In7AlN8 [Pm], +0.5% biaxial strain in the (001) plane | PET-OMAD-S (machine-learned potential) | energy relative to the unstrained structure 0.571 meV per atom | average in-plane stress (σ_xx + σ_yy)/2 (tensile > 0) 1.247 GPa
MnZn [Pm-3m] | DFT-PBEsol (remark: not the ground state) | atomic volume 12.7 Å³/atom [expt.: volume 14.47 Å³/atom (diffraction)]
Cs3SbAsBr9 [P3m1], with the lattice vectors of Cs3SbAsI9 | TPSS | effective mass of electrons 0.79 m_0
Ga2InN3 [P-3m1], +2% [11-20] uniaxial strain | DFT-PBEsol (remark: doubtful: the gap is so narrow that the bands may be crossed or inverted) | computed direct gap E_g,dir 0.989 eV
BiAl3O6 [R3] | DFT-PBEsol | formation energy per atom -2.55 eV per atom
K2PdC2 [P-3m1], -1.5% (10-10) biaxial strain | DFT-r2SCAN | computed direct gap E_g,dir 1.482 eV [expt.: unstrained K2PdC2 (P-3m1): smallest direct gap 2.55 eV (powder, diffuse reflectance)]
TlCl [F-43m] | DFT-PBE | computed bandgap energy 3.26 eV [expt.: TlCl (Pm-3m): band gap 3.2 eV (single crystal, luminescence excitation spectra)]
Co3PdSi4 [R3] | WC | atomic volume 11.5 Å³/atom
BaPbSn2O6 [P4/mmm] | DFT-PBEsol | cell parameter a 4.107 Å | c 8.204 Å | D_calc 8.136 g/cm^3 | average distance from each atom to its closest neighbor 2.216 Å | shortest center-to-vertex distance in the Ba coordination polyhedron 2.904 Å | longest Ba–neighbour distance in the first coordination sphere 2.919 Å
Mg2FeRhNi4C2 [I4/mmm] | DFT-PBEsol | atomic volume 11.0 Å³/atom
LuNi2 Laves phase [Fd-3m], +1.6% uniaxial strain along [001] | PET-OMAD-S (machine-learned potential) | energy relative to the unstrained structure 1.308 meV per atom | applied uniaxial stress (σ > 0 for tension) 1.849 GPa
Al4PAs2Sb [Pmm2], with the lattice vectors of Ga4PAs2Sb | DFT-PBEsol (remark: without LO-TO splitting) | top zone-centre optical mode 421 cm⁻¹
BiSbTe3, sheet | r²SCAN+D3(BJ) (remark: doubtful) | valence band maximum below the vacuum level 5.31 eV
hcp Ti, +2.25% uniaxial deformation along [0001], cell otherwise fixed | DFT-PBEsol | computed bandgap energy 0.00 eV [expt.: unstrained Ti (P63/mmc): band gap 0 eV (a metal, no gap)]
InAlAs2 [Amm2] | RPBE | bulk modulus B 62 GPa
InTe [P6_3/mmc], -2.4% (0001) biaxial strain | DFT (LDA) | computed direct gap E_g,dir 0.572 eV [expt.: InTe (P63/mmc): band gap 2.1 eV (film, 1 layer, scanning tunnelling spectroscopy)]
CdI2, nanosheet | DFT-r2SCAN | mean 2D Young's modulus 24.43 N/m
BaSnZr2O6 [Pmm2] | DFT-PBE (remark: doubtful) | directional harmonic mean hole mass ⟨1/m_h*⟩⁻¹ 2.807 m_0
ZrTiS4 [P4/nbm], started as P4/nbm | PET-OMat-S (machine-learned potential) | atomic volume 19.8 Å³/atom
SbNi2AlO6 [R3], ε_biax = +2% in the (0001) plane, all other strains zero | DFT-PBE | effective mass of electrons 0.34 m_0
gamma-Ge3N4 | WC | computed bandgap energy 1.81 eV
NaHgSc2Te4 [P4/mmm] | DFT-PBEsol | density of electronic states g(E) within roughly 0.2 eV on either side of the Fermi level 0.319 states/eV per atom
InGaAlP3 [P3m1] | DFT-PBEsol | D_calc 3.845 g/cm^3 | average distance from each atom to its closest neighbor 2.384 Å | cell parameter a 3.956 Å | c 9.703 Å | mean P-site bond distance (CN = 4) 2.425 Å
HfWO5 [I4mm] | DFT-r2SCAN | formation energy per atom -2.74 eV per atom